{"formula": "BaBr2 (barium dibromide)", "sg": "Pnma", "case": "lattice parameters set to BaCl2 values", "xc": "DFT (LDA)", "remark": "doubtful", "directionally averaged hole effective mass (harmonic mean) [mₑ]": 0.790}
{"formula": "AlB2N2P", "sg": "I-4m2", "case": "-2.4% (001) biaxial strain", "xc": "DFT (LDA)", "directionally averaged hole effective mass (harmonic mean) [mₑ]": 0.348, "strain energy Es [meV/atom]": 14.77, "⟨σ∥⟩ (tension positive) [GPa]": -11.17}
{"formula": "zinc blende aluminium arsenide", "sg": "F-43m", "case": "at 4 gigapascals", "xc": "DFT-r2SCAN", "directionally averaged hole effective mass (harmonic mean) [mₑ]": 0.281}
{"formula": "antifluorite disodium oxide", "case": "-2% strain applied along the [001] axis", "xc": "DFT-PBE", "remark": "doubtful", "directionally averaged hole effective mass (harmonic mean) [mₑ]": 1.374}
{"formula": "Al2PAs", "sg": "P-4m2", "case": "-1% biaxial strain in the (001) plane", "xc": "DFT-r2SCAN", "directionally averaged hole effective mass (harmonic mean) [mₑ]": 0.313, "strain energy Es [meV/atom]": 1.714, "⟨σ∥⟩ (tension positive) [GPa]": -1.343}
{"formula": "C (carbon)", "sg": "Fd-3m", "case": "-1.6% (001) biaxial strain", "xc": "revPBE", "directionally averaged hole effective mass (harmonic mean) [mₑ]": 0.332, "expt.": "unstrained C (diamond, Fd-3m): hole mass = 0.75 m_e (300 K, density-of-states)"}
{"formula": "K2PdBr4 (potassium tetrabromopalladate)", "sg": "P4/mmm", "case": "+1% strain applied along the [001] axis", "xc": "DFT (LDA)", "remark": "doubtful", "directionally averaged hole effective mass (harmonic mean) [mₑ]": 2.619}
{"formula": "B2AsSb", "sg": "P-4m2", "xc": "DFT-PBEsol", "directionally averaged hole effective mass (harmonic mean) [mₑ]": 0.218, "Hill-averaged shear modulus GH [GPa]": 102.9, "Hill-averaged Young's modulus [GPa]": 239.9, "elastic stiffness coefficient c11 [GPa]": 268.2, "elastic stiffness coefficient c12 [GPa]": 22.13}
{"formula": "zinc blende ZnSe", "sg": "F-43m", "xc": "WC", "directionally averaged hole effective mass (harmonic mean) [mₑ]": 0.211, "expt.": "hole mass = 0.6 m_e (density-of-states)"}
{"formula": "cubic boron monoarsenide", "sg": "F-43m", "case": "+0.8% (111) biaxial strain", "xc": "MS2", "directionally averaged hole effective mass (harmonic mean) [mₑ]": 0.256, "strain energy Es [meV/atom]": 1.749, "⟨σ∥⟩ (tension positive) [GPa]": 3.034}
{"formula": "SrGaSiH", "sg": "P3m1", "xc": "PBE+D3(BJ)", "remark": "doubtful: the gap is so narrow that the bands may be inverted", "directionally averaged hole effective mass (harmonic mean) [mₑ]": 0.544}
{"formula": "InGa2P3", "sg": "I-4m2", "case": "on the lattice of InAl2P3", "xc": "DFT-r2SCAN", "directionally averaged hole effective mass (harmonic mean) [mₑ]": 0.215}
{"formula": "zinc-blende InP", "sg": "F-43m", "xc": "DFT (LDA)", "directionally averaged hole effective mass (harmonic mean) [mₑ]": 0.114, "Hill-averaged shear modulus GH [GPa]": 33.91, "Hill-averaged Young's modulus [GPa]": 87.78, "elastic stiffness coefficient c11 [GPa]": 100.2, "elastic stiffness coefficient c12 [GPa]": 56.54, "expt.": "hole mass = 0.64 m_e (density-of-states), shear modulus = 33 GPa, Young's modulus = 93.8 GPa (zincblende, isotropic polycrystal average), C11 = 102.2 GPa (single crystal, 298 K), C12 = 57.6 GPa (cubic ZnS structure)"}
{"formula": "K3OI", "sg": "Pm-3m", "case": "at 4 gigapascals", "xc": "DFT-PBEsol", "directionally averaged hole effective mass (harmonic mean) [mₑ]": 1.097}
{"formula": "ordered CaMo0.5W0.5O4", "sg": "I-4", "xc": "DFT-PBEsol", "remark": "doubtful", "directionally averaged hole effective mass (harmonic mean) [mₑ]": 2.089}
{"formula": "Na2HgO2", "sg": "I4/mmm", "xc": "PBE+D3", "remark": "doubtful", "directionally averaged hole effective mass (harmonic mean) [mₑ]": 1.907}
{"formula": "cristobalite-type boron arsenate", "sg": "I-4", "case": "at 5 gigapascals", "xc": "vdW-DF-cx", "remark": "doubtful", "directionally averaged hole effective mass (harmonic mean) [mₑ]": 2.977}
{"formula": "hexagonal trilithium phosphide", "case": "+0.5% (11-20) biaxial strain", "xc": "DFT-PBE", "directionally averaged hole effective mass (harmonic mean) [mₑ]": 0.642, "strain energy Es [meV/atom]": 0.224, "⟨σ∥⟩ (tension positive) [GPa]": 0.491}
{"formula": "CaMg2Bi2", "sg": "P-3m1", "case": "at 4 gigapascals", "xc": "DFT (LDA)", "directionally averaged hole effective mass (harmonic mean) [mₑ]": 0.147, "expt.": "CaMg2Bi2 (P-3m1) at ambient pressure: hole mass = 0.46 m_e (single crystal, density-of-states mass from room-temperature Seebeck and Hall data)"}
{"formula": "Cd2ZnSe3", "sg": "I-4m2", "xc": "mBJ", "directionally averaged hole effective mass (harmonic mean) [mₑ]": 0.407}
{"formula": "2H-germanium carbide", "case": "at 1.5 gigapascals", "xc": "TPSS", "directionally averaged hole effective mass (harmonic mean) [mₑ]": 0.459}
{"formula": "rutile stannic oxide", "xc": "DFT-PBEsol", "directionally averaged hole effective mass (harmonic mean) [mₑ]": 1.397}
{"formula": "ScInN2", "sg": "P-4m2", "case": "+1% biaxial strain in the (001) plane, other dimensions held", "xc": "DFT-PBEsol", "directionally averaged hole effective mass (harmonic mean) [mₑ]": 1.143, "strain energy Es [meV/atom]": 2.498, "⟨σ∥⟩ (tension positive) [GPa]": 2.969}
{"formula": "caesium silver bismuth chloride double perovskite", "sg": "Fm-3m", "case": "at 4 gigapascals", "xc": "DFT (LDA)", "directionally averaged hole effective mass (harmonic mean) [mₑ]": 0.324}
{"formula": "6H-SiC", "sg": "P63mc", "case": "+3% uniaxial strain along [0001]", "xc": "DFT-PBE", "directionally averaged hole effective mass (harmonic mean) [mₑ]": 0.720, "expt.": "unstrained SiC (6H, P63mc): hole mass = 1 m_e (single overall value)"}
{"formula": "Al3PAs2", "sg": "P3m1", "case": "-1% (10-10) biaxial strain", "xc": "DFT-r2SCAN", "directionally averaged hole effective mass (harmonic mean) [mₑ]": 0.317}
{"formula": "InBr", "sg": "Cmcm", "xc": "DFT-PBEsol", "directionally averaged hole effective mass (harmonic mean) [mₑ]": 0.236, "Hill-averaged shear modulus GH [GPa]": 9.81, "Hill-averaged Young's modulus [GPa]": 25.69, "Voigt-Reuss-Hill Poisson ratio ν_VRH": 0.309, "aggregate compressional wave velocity VP [km s⁻¹]": 2.580}
{"formula": "griceite (lithium fluoride)", "case": "+1.5% strain applied along the [001] axis", "xc": "WC", "remark": "doubtful", "directionally averaged hole effective mass (harmonic mean) [mₑ]": 2.260}
{"formula": "CdCl2-type cadmium(II) bromide", "sg": "R-3m", "case": "+3% strain applied along the [11-20] axis", "xc": "PBE+D3(BJ)", "remark": "doubtful", "directionally averaged hole effective mass (harmonic mean) [mₑ]": 1.271}
{"formula": "K2CdCl4", "sg": "I4/mmm", "xc": "rSCAN", "remark": "doubtful", "directionally averaged hole effective mass (harmonic mean) [mₑ]": 1.308}
{"formula": "Ba4TeSe3", "sg": "Pm-3m", "xc": "DFT-PBEsol", "directionally averaged hole effective mass (harmonic mean) [mₑ]": 0.408, "Hill-averaged shear modulus GH [GPa]": 21.22, "Hill-averaged Young's modulus [GPa]": 53.54, "highest Γ-point phonon frequency of the simulation cell [cm^-1]": 133.2, "energy relative to the composition-weighted average of BaSe and BaTe in their Fm-3m forms [meV/atom]": 28.48, "Voigt-Reuss-Hill Poisson ratio ν_VRH": 0.262}
{"formula": "cubic cadmium(II) telluride", "case": "+2.4% biaxial strain in (001), no Poisson relaxation", "xc": "DFT-r2SCAN", "directionally averaged hole effective mass (harmonic mean) [mₑ]": 0.195, "strain energy Es [meV/atom]": 10.21, "⟨σ∥⟩ (tension positive) [GPa]": 1.881, "expt.": "unstrained CdTe (zincblende, F-43m): hole mass = 0.66 m_e"}